First-principles data

SevenNet-l3i5 (machine-learned potential) run on Eu1 Pd4 Sn4 Sr1 [P4mm] finished: volume = 24 Å³ per atom
r²SCAN run on Ge1 Ru2 [P63/mmc] (remark: doubtful) finished: volume = 14 Å³ per atom
r²SCAN run on Cr3C2 (chrome carbide) [Cmcm], uniaxial strain ε = +1.2% along [010] finished: volume = 9 Å³ per atom [measured: unstrained Cr3C2 (Pnma): volume 8.98 Å³/atom (diffraction)]
PET-OMat-S (machine-learned potential) run on O4 W1 Y1 [I41/a], under an applied pressure of 6 GPa finished: volume = 12 Å³ per atom
HSE06+D3 run on F3 N1 S1 [Pnma], under an applied pressure of 6 GPa finished: volume = 12 Å³ per atom
r²SCAN run on Bi1 Cu1 Fe1 [P4/nmm], uniaxial strain ε = +0.8% along [001] finished: volume = 18 Å³ per atom
r²SCAN run on As2 Mo1 Ti1 [Pmc21], uniaxial strain ε = +1% along [001] finished: volume = 17 Å³ per atom
PET-OMat-S+D3(BJ) (machine-learned potential) run on C4H10N4O2 [P-1] finished: volume = 8 Å³ per atom [measured: volume 8.77 Å³/atom (295 K, diffraction)]
LDA run on rock-salt zirconium mononitride [Fm-3m] finished: volume = 11 Å³ per atom [measured: volume 11.99 Å³/atom (diffraction)]
PBE0 run on Co1 Ga1 In1 O6 Sc1 [R3] finished: volume = 10 Å³ per atom
SevenNet-l3i5+D3(BJ) (machine-learned potential) run on F6 Se2 Si1 Zn3 [P-3m1] finished: volume = 17 Å³ per atom
PBEsol run on B1 Pt2 [Pnnm] finished: volume = 13 Å³ per atom